compound	symmetry	system	expt.	theory	remark	result
ordered TlCl₀.₅I₀.₅	-	2D slab, +3% biaxial strain in its plane	-	PET-OMAD-S (machine-learned potential)	-	lowest ω_opt(Γ) (< 0 if imaginary) -46.00 cm-1
Bi6Te5Se	P3m1	+1% uniaxial strain along [1-100]	-	HSE06@PBE	doubtful: the k-points may have missed a band edge, or a crossing of bands	theoretical minimum direct band gap 0.165 eV
CuInSe₂	C2/m	-	CuInSe2 (I-42d): shear modulus = 21.81 GPa (polycrystal, 295 K, from pulse-echo speeds of sound), Poisson's ratio = 0.35 (polycrystal, 295 K, from pulse-echo speeds of sound), longitudinal speed of sound = 4.143 km/s (polycrystal, 295 K, ultrasonic pulse-echo); CuInSe2 (chalcopyrite, I-42d): Young's modulus = 68.8 GPa (ultrasound), Debye temperature = 221.9 K; CuInSe2 (diamond-like, I-42d): transverse speed of sound = 2.1 km/s (literature experiment)	PET-MAD-S 1.6 (machine-learned potential)	doubtful	arithmetic mean of the Voigt and Reuss shear moduli 13.92 GPa; E_Hill 39.50 GPa; Poisson's ratio (Voigt–Reuss–Hill average) 0.419; polycrystalline P-wave velocity 3.795 km/s; speed of sound (shear waves, polycrystal) 1.418 km/s; elastic Debye temperature θD 176.0 K
NiAs-type CrTe	-	-	saturation moment per atom = 1.2 μB (extrapolated to 0 K)	LDA (VWN)	-	net spin moment 1.9 μB per atom